Calculated properties

Formula, Symmetry, experimental value, Method, Remark, Result
cubic HoPt3, "Pm-3m, cubic", a = 4.058 Å (ordered Cu3Au type), HSEsol, -, unit-cell edge length a 4.031 Å
hexagonal YAlO3, P63/mmc, "a = 3.68, c = 10.52 Å ((1,0)-type)", vdW-DF3-opt2, -, unit-cell edge length a 3.455 Å; c 11.422 Å
orthorhombic CsLu7Se11, "Cmce, orthorhombic", "a = 15.849, b = 13.858, c = 19.509 Å (293 K, diffraction, on the paper's own axes)", AM05, -, unit-cell edge length a 15.898 Å; unit-cell edge length b 13.808 Å; c 19.483 Å
NaCl-type YbTe, -, a = 6.366 Å (diffraction), revPBE+D3, -, unit-cell edge length a 6.154 Å
MnPS3, C2/m, "a = 6.077, b = 10.55, c = 6.805 Å (monoclinic layered, powder XRD, on the paper's own axes)", AM05, it relaxed far from the starting structure, unit-cell edge length a 5.971 Å; unit-cell edge length b 10.343 Å; c 10.590 Å; lattice parameter β 108.34 °
rhombohedral Ba3V2O8, "R-3m, rhombohedral", "a = 5.785, c = 21.317 Å (powder X-ray diffraction)", DFT-PBEsol, -, unit-cell edge length a 5.735 Å; c 21.163 Å
cubic LaTi2Al20, "Fd-3m, cubic", "a = 14.771 Å (298 K, diffraction)", rev-vdW-DF2, -, unit-cell edge length a 14.722 Å
CeB4, P4/mbm, "a = 7.205, c = 4.09 Å (UB4 type, X-ray diffraction)", vdW-DF2, -, unit-cell edge length a 7.275 Å; c 4.157 Å
orthorhombic Cs2CdGe3Se8, "P2_12_12_1, orthorhombic", "a = 7.705, b = 12.682, c = 17.821 Å (293 K, diffraction, on the paper's own axes)", HSEsol, -, unit-cell edge length a 7.716 Å; unit-cell edge length b 12.997 Å; c 17.716 Å
B2 LaMg, "Pm-3m, cubic", a = 3.973 Å (CsCl type), optB86b-vdW, -, unit-cell edge length a 3.931 Å
Ti2AlN MAX phase, -, "a = 2.989, c = 13.615 Å (powder, XRD)", LAK, -, unit-cell edge length a 2.993 Å; c 13.705 Å
triclinic CuWO4, P-1, "a = 4.71, b = 5.845, c = 4.888 Å (on the paper's own axes)", rVV10, -, unit-cell edge length a 4.745 Å; unit-cell edge length b 4.953 Å; c 5.974 Å; unit-cell parameter α 87.71 °; lattice parameter β 82.37 °; interaxial angle gamma 87.07 °
TiN, -, a = 4.244 Å, vdW-DF3-opt2, -, unit-cell edge length a 4.222 Å
FeOCl, Pmmn, a = 3.79 Å (on the paper's own axes), r2SCAN0, -, unit-cell edge length a 3.297 Å; unit-cell edge length b 3.765 Å; c 8.192 Å
defect chalcopyrite CdIn2Te4, I-4, "a = 6.23 Å (thiogallate, x-ray powder diffraction)", DFT-r2SCAN, -, unit-cell edge length a 6.359 Å; c 12.573 Å
orthorhombic YNiSi3, "Cmmm, orthorhombic", "a = 3.93, b = 21.021, c = 3.96 Å (single crystal, single-crystal X-ray diffraction, on the paper's own axes)", HSE06+D3, -, unit-cell edge length a 3.854 Å; unit-cell edge length b 20.700 Å; c 3.869 Å